Mo4GaSe8 in F-43m; DFT-r2SCAN; highest spin moment of any atom 0.186 Bohr magnetons
RuFe in Pm-3m; DFT-HSE06; highest spin moment of any atom 3.513 Bohr magnetons
manganese zirconium oxide MnZrO₃ in No. 148, +0.8% [11̄00] uniaxial strain; DFT-PBEsol; highest spin moment of any atom 4.380 Bohr magnetons; E_strain 0.341 meV per atom; uniaxial tensile stress (negative in compression) 1.267 GPa
sodium manganese dioxide in No. 2, (001) plane strained biaxially by -2%; DFT-PBE; highest spin moment of any atom 3.750 Bohr magnetons [lab value: unstrained NaMnO2 (P-1): ordered moment 2.92 μB (for Mn, neutron powder diffraction)]
RuAg intermetallic in No. 123; PW91 (remark: doubtful); highest spin moment of any atom 0.404 Bohr magnetons
thallium zinc vanadium fluoride Tl₂ZnVF₇ in No. 46; PBE+U; highest spin moment of any atom 1.900 Bohr magnetons
vanadium diselenide in No. 164; HSEsol; highest spin moment of any atom 1.333 Bohr magnetons
sodium iron fluoride Na₂FeF₅ in No. 15; PBE+U; highest spin moment of any atom 4.420 Bohr magnetons
titanium tantalum oxide Ti₃TaO₈ in No. 10, fixed Ti₃VO₈ cell; DFT-PBE; highest spin moment of any atom 0.126 Bohr magnetons
Co3Nb2O8 in C2/c; PBE+U; highest spin moment of any atom 2.670 Bohr magnetons
chromium(II,III) fluoride in No. 15, -2.25% [010] uniaxial strain; revPBE; highest spin moment of any atom 3.720 Bohr magnetons; E_strain 3.140 meV per atom; uniaxial tensile stress (negative in compression) -3.178 GPa [lab value: Cr2F5 (C2/c): ordered moment 3.59 μB (for Cr, the larger of two sites', assigned to Cr²⁺, at 2 K, by neutron diffraction, on a powder)]
cadmium chromium fluoride CdCrF₅ in No. 15; DFT-r2SCAN; highest spin moment of any atom 2.860 Bohr magnetons